Computed values

At the r2SCAN+rVV10 with HSE06 band edges level, the point defect V_Al in ordered AlSb0.5As0.5 (P-4m2, #115) (remark: further charges may be stable) shows an unpaired-spin count for q = +1 of 0.00, an unpaired-spin count for q = 0 of 1, an unpaired-spin count for q = -1 of 0.00 and an unpaired-spin count for q = -2 of 1.

At the DFT-r2SCAN level, the (110) surface plane of LiCa2C3H (P4/mbm, #127) (terminated by Ca over C) shows an E_vac − E_F of 3.31 eV.

According to r2SCAN with HSE06 band edges, the point defect V_K in KNa2YSi6O15 (Imma, #74) (remark: further charges may be stable) has a photoluminescence linewidth at room temperature for recombination of a conduction-band electron with the defect in charge state 0 of 0.87 eV.

At the r2SCAN with HSE06 band edges level, N on Te's site in Nb3Sb2Te5 (I-43m) (site 12d at 0.25 0.5 0, in the growth that favours it most) (remark: further charges may be stable) shows a defect formation energy at the valence band maximum (q = +2) of 5.08 eV, a defect formation energy at the valence band maximum (q = 0) of 4.44 eV and a defect formation energy at the valence band maximum (q = -1) of 5.24 eV.

According to DFT-HSE06, the (12-1) surface plane of Y3VO5(OH)3 (P21/m, #11) (terminated by H (out of O3H2) over OH, O3H (out of O3H2) and VO, from the bulk band edges) has an ionization potential (IP) of 5.02 eV.

According to DFT-HSE06, the (010) surface plane of NaBr·2H2O (P21/c, #14) (terminated by H over O, from the bulk band edges) has an ionization potential (IP) of 7.30 eV.

According to r2SCAN with HSE06 band edges, the point defect C_O in cristobalite-type boron phosphate has a (2+/+) double donor level above the valence band of 2.13 eV, a (2+/+) double donor level below the conduction band of 7.38 eV, a (+/0) donor level above the valence band of 2.96 eV, a (+/0) donor level below the conduction band of 6.56 eV, a (0/−) acceptor level above the valence band of 5.45 eV and a (0/−) acceptor level below the conduction band of 4.07 eV.

At the r2SCAN with HSE06 band edges level, the point defect V_Hf in hafnium palladium aluminum antimonide (Hf2Pd2AlSb) (I-42d, #122) (remark: further charges may be stable) shows an unpaired-spin count for q = -2 of 0.00 and an unpaired-spin count for q = -3 of 1.

According to DFT-r2SCAN, the (102) surface plane of chalcopyrite CuBSe2 (terminated by Se over Cu2B2Se2) has a calculated band gap energy at the crystal face of 0.95 eV.

According to DFT-r2SCAN, the (10-1) surface plane of Ca4GeN4 (P21/c, #14) (terminated by Ge over N, from the bulk band edges) has an E_vac − E_CBM of 2.26 eV.

According to DFT-r2SCAN, the (110) surface plane of Cr-Co compound Cr3Co (Pm-3n, #223) (terminated by half a layer of Cr over Cr and Co) has an E_vac − E_F of 3.80 eV.

According to DFT-r2SCAN, the (101) surface plane of Y-Cu compound Y5Cu3 (P4/mmm, #123) (terminated by half a layer of Cu over Cu and Y) has an E_vac − E_F of 3.50 eV.

At the DFT-r2SCAN level, the (001) surface of Cu4In3AlSe8 (P1) (ending in Cu over Se and, on the other side, ending in Se over In and Se) shows an avg. surface energy γ_s of 0.42 J m-2 and a tensile surface stress averaged over both faces and all in-plane directions of 0.2 N/m.

According to DFT-HSE06, a nearest-neighbor Cu_i–Zn_Al pair in α-aluminium oxide (R-3c, #167) (remark: Zn_Al–Cu_i(+2) can rearrange into a lower defect; Zn_Al–Cu_i can rearrange into a lower defect) has a binding energy E_b (positive means attraction) for Zn_Al^0 + Cu_i^2+ -> (Zn_Al-Cu_i)^2+ of 1.31 eV.

At the DFT-HSE06 level, Si on Ge's site next to interstitial H in alpha-quartz GeO2 (P3121) shows a binding energy E_b (positive means attraction) for Si_Ge^0 + H_i^+ -> (Si_Ge-H_i)^+ of -0.05 eV.

According to DFT-r2SCAN, Lu on Hf's site next to Lu on Hf's site in monoclinic HfO2 (P21/c) has an E(d = 4.54 Å) − E(nearest pair) for q = -2 (lowest found) of -0.06 eV.

According to DFT-HSE06, Nb on Mo's site in La3Mo4O16F (P-1) (site 2i at 0.31 0.09 0.01) has a (0/−) acceptor level above the valence band of 1.22 eV and a (0/−) acceptor level below the conduction band of 3.87 eV.

According to DFT-r2SCAN, xenotime yttrium orthophosphate has an atomic volume of 12.0 Å³/atom. When it is measured, the volume is 11.87 Å³/atom (diffraction).

At the r2SCAN+rVV10 level, the (100) surface plane of Sb2AsSe (Cm, #8) (terminated by Sb over Se and, on the other side, terminated by Sb over As) shows an avg. surface energy γ_s of 0.31 J m-2, a cleavage energy per unit area of 38.5 meV/Å² and a tensile surface stress averaged over both faces and all in-plane directions of -0.2 N/m.

At the r2SCAN with HSE06 band edges level, the point defect C_P in luzonite-type In0.25Ga0.75P (growth conditions most conducive to defect formation) shows a formation energy ΔE_f with the Fermi level at the center of the bandgap of 1.71 eV.

According to DFT-HSE06, a nearest-neighbor F_O–B_Si pair in alpha-quartz silicon dioxide (P3221, #154) (remark: B_Si–F_O(-2) has rearranged away from the named sites; shallow levels aren't counted) has a most negative stable charge state of -2 e.

At the r2SCAN with HSE06 band edges level, indium gallium nitride (InGa2N3) (Cmc21, #36) shows a p-type Fermi-level pinning energy relative to the valence band maximum of 0.07 eV and an n-type doping limit below the CBM of -1.45 eV.

According to DFT-r2SCAN, the (110) surface plane of weberite calcium pyroantimonate (terminated by half a layer of O over O and 2 O, from the bulk band edges) has an ionization potential (IP) of 7.20 eV.

According to r2SCAN+rVV10, the (11-1) surface plane of C4H4N4O2Zn (P21/c, #14) (terminated by half a layer of O2H2 over N) has a H surface-atom displacement along the outward normal, referenced to the slab center of 0.10 Å and an O surface-atom displacement along the outward normal, referenced to the slab center of -0.46 Å.

According to r2SCAN+rVV10, the point defect V_Se^0 in monoclinic arsenic(III) selenide (P21/c, #14) (4e site (0.13, 0.62, 0.6), under Se-rich conditions) has an unrelaxed defect formation energy of 1.81 eV and a ΔM_net of 0.0 μB.

At the DFT-HSE06 level, a nearest-neighbor Na_Zn–Ga_Zn pair in wurtzite zinc(II) oxide shows a μ_spin(q = 0) of 0 μB.

At the DFT-r2SCAN level, the (100) surface of Sc3Ni4Si4 (Immm) (ending in Sc3Ni4Si4 over Sc3Ni4Si4) shows a mean in-plane tensile surface stress of 1.9 N/m.

According to r2SCAN with HSE06 band edges, the point defect Au_i in anatase (titania) (remark: further charges may be stable) has an emission linewidth at room temperature for hole capture by the +1 charge state of 0.63 eV.

At the DFT-r2SCAN level, the (10-1) surface plane of lanthanum scandium aluminum sulfide (La2ScAlS6) (P21/c, #14) (terminated by S over S and S, from the bulk band edges) shows an ionization potential (IP) of 5.94 eV.

At the r2SCAN with HSE06 band edges level, interstitial Si in CaSi2O5 (P-1) (in the growth that favours it most) shows a formation energy ΔE_f with the Fermi level at the center of the bandgap of 5.23 eV.

According to DFT-r2SCAN, a small hole polaron in calcium aluminum arsenide (Ca3Al2As4) (C2/c, #15) (remark: no self-trapped carrier was found) has a polaron stabilization energy of 0.00 eV.

At the r2SCAN+rVV10 level, the (001) surface plane of ordered InSb0.5As0.5 (I-42d, #122) (terminated by half a layer of In over SbAs) shows a surface formation energy of 0.75 J m-2.